DFT results

PBEsol predicts that Zr$_{2}$MoW$_{3}$O$_{16}$ (P1) has a conduction-band effective mass of 1.34 m_0.
r²SCAN predicts that Sc$_{2}$HfB$_{6}$ (P6/mmm) has a density of states within about 0.2 eV of the Fermi energy of 0.234 states/eV per atom.
optPBE-vdW gives a (1 1 0) slab of Co$_{2}$PtCu$_{2}$ (Immm) (6.3 Å thick layer) (remark: doubtful: it includes the strain energy of another functional's geometry) a specific surface energy of 1.62 J/m².
MACE-MPA-0 (machine-learned potential) gives Lu$_{2}$Sc$_{2}$InN$_{5}$ (C2) a bulk elastic modulus of 189 GPa.
HSEsol gives a film with its surfaces parallel to the (100) planes of Hf$_{2}$IrCo$_{2}$ (approximately 10 Å thick, indexed in the unit cell of the ordered structure) a calculated energy band gap of 0.00 eV.
N12 predicts that a (11$\bar{2}$0) slab of BiSF (P6$_{3}$mc) (4.0 Å thick layer) has an ionization potential (IP) of 5.71 eV.
r²SCAN gives Ba$_{2}$V$_{2}$O$_{7}$ (P$\bar{1}$) a calculated largest eigenvalue gap in the neighborhood of the Fermi level of 3.179 eV and a calculated energy separation between the highest filled and lowest empty states of 3.179 eV.
r²SCAN predicts that Li substituting for Ga in zinc-blende GaSb (F-43m) (1 in 16) has a lattice constant a of 6.122 Å, an average distance from the impurity site to the 4 nearest atoms of 2.618 Å and a relative change in mean atomic volume of -0.363 %.
rev-vdW-DF2 gives In2Se3S2 (Cm) a formation energy per atom of -0.30 eV/atom.
HSE06 gives Al$_{7}$P$_{2}$As$_{5}$ (Imm2) a calculated largest eigenvalue gap in the neighborhood of the Fermi level of 1.985 eV and a calculated energy separation between the highest filled and lowest empty states of 1.985 eV.
HSE06 gives Na$_{2}$UO$_{3}$ (C2/m) a maximum local spin moment of 1.613 Bohr magnetons.
r²SCAN predicts that an As atom occupying a Ge lattice site (AsGe) (4-fold site) in Ca$_{2}$Cu$_{4}$PtGe$_{3}$ (C222) (sublattice concentration 1/9) has a density of states within about 0.4 eV of the Fermi energy of 0.368 states/eV per atom.
HSE06 predicts that a neutral interstitial H atom (H$_\text{i}$) in CrZrCN (R3m) (28-atom host supercell, chemical potentials taken from the elemental phases) (remark: not the ground state; doubtful: it includes the strain energy of another functional's geometry) has an E$_{form}$ of 0.53 eV.
r²SCAN predicts that Ag substituting for Pd in RaPdO3 (P63mc) (1 in 6) has a substitution energy of 2.82 eV.
EAM (force field) gives Co$_{4}$Ni$_{3}$Pt$_{3}$ (Cmmm) a polycrystalline transverse sound velocity of 2.030 km/s and an elastic Debye temperature θ$_{D}$ of 298.2 K.
PBEsol gives LaZn$_{2}$Ga (Pmma) an atomic volume of 19.8 Å3/atom.
PBEsol+DMFT gives a N atom occupying a C lattice site (NC) (3-fold site) in Y$_{2}$Cr$_{2}$C$_{3}$ (C2/m) (sublattice concentration 1/12) a largest lasting magnetic moment of any d shell in the paramagnetic regime of 0.308 Bohr magnetons and a largest instantaneous d-shell moment m$_{inst}$ of 1.917 Bohr magnetons.
HSE06 gives P substituting for Ag in AgInTe2 (I-42d) (12.5% P) (remark: doubtful) a calculated largest eigenvalue gap in the neighborhood of the Fermi level of 0.477 eV. As measured, undoped AgInTe2 (I-42d) has a band gap of 1.03 eV.
HSE06 gives P substituting for Te (next to 6 Te) in PbTe3 (P4/nmm) (1 in 24) (remark: doubtful) a density of states within about 0.4 eV of the Fermi energy of 0.341 states/eV per atom.
MACE-MPA-0 (machine-learned potential) gives neutral Ta on the Ru site (TaRu) in TaRu$_{2}$Rh (P4/mmm) (32-atom host supercell, chemical potentials taken from the elemental phases) an E$_{form}$ of 0.14 eV.
PET-OMat-S (machine-learned potential) predicts that a neutral missing Pt atom (VPt) (12-fold site) in Pt$_{4}$Si (P4/nmm) (40-atom host supercell, Si-rich regime) has an E$_{form}$ of 0.44 eV.
PBEsol gives a (0 0 1) slab of HfCoAl$_{2}$ (Cmcm) (13.2 Å thick layer) a density of states within about 0.2 eV of the Fermi energy of 0.453 states/eV per atom.
HSE06 predicts that a neutral missing Zr atom (Va$_\text{Zr}$) in ZrV$_{4}$Ru$_{5}$ (P4/mmm) (simulation box of 40 atoms) has a density of states within about 0.4 eV of the Fermi energy of 0.878 states/eV per atom.
r2SCAN+SOC predicts that a Lu atom occupying a Sc lattice site (LuSc) in Sc$_{2}$NO (R$\bar{3}$m) (sublattice concentration 1/26) has a substitution energy of 0.53 eV.
LDA gives CsTlCu$_{2}$Ti$_{2}$Se$_{6}$ (Pm) (remark: doubtful: it includes the strain energy of another functional's geometry) an energy relative to the composition-weighted average of TlCuTiSe$_{3}$ and CsCuTiSe$_{3}$ in their P21/m forms of 10.08 meV/atom.
PBEsol predicts that a Pb atom occupying an Al lattice site (PbAl) in PdAl$_{2}$ (Fm$\bar{3}$m) (Pb doping level: 3.12%) (remark: doubtful) has a density of states within about 0.4 eV of the Fermi energy of 0.333 states/eV per atom.
PBEsol+DMFT gives N substituting for B (site 2 of 3) in HfFeB4 (Cmmm) (1 in 16) a largest lasting magnetic moment of any d shell in the paramagnetic regime of 0.303 Bohr magnetons and a largest instantaneous d-shell moment m$_{inst}$ of 1.712 Bohr magnetons.
HSEsol gives the (100) surface of Ba2As (I4/mmm) (12.3 Å film) (remark: doubtful: it includes the strain energy of another functional's geometry) a specific surface energy of 0.42 J/m².
PBEsol predicts that a S atom occupying a F lattice site (SF) (site 3 of 3) in BaSn$_{2}$F$_{5}$I (Pmma) (sublattice concentration 1/20) has a substitution energy of 5.00 eV.
HSE06 predicts that Co$_{2}$ZrSi$_{2}$ (I4/mmm) has a density of states within about 0.4 eV of the Fermi energy of 0.294 states/eV per atom.
r²SCAN predicts that a (10$\bar{1}$0) slab of GaAl$_{5}$ (P$\bar{3}$m1) (7.4 Å thick layer) has a nearest-neighbor distance averaged over all atoms of 2.748 Å, a film thickness (nucleus to nucleus) of 6.352 Å and a closest atom–atom distance of 2.717 Å.
r2SCAN+D3(BJ) gives P substituting for S in K2WO3S (P-1) (1 in 4) a total spin magnetic moment of the cell of 1 Bohr magnetons and a maximum local spin moment of 0.426 Bohr magnetons.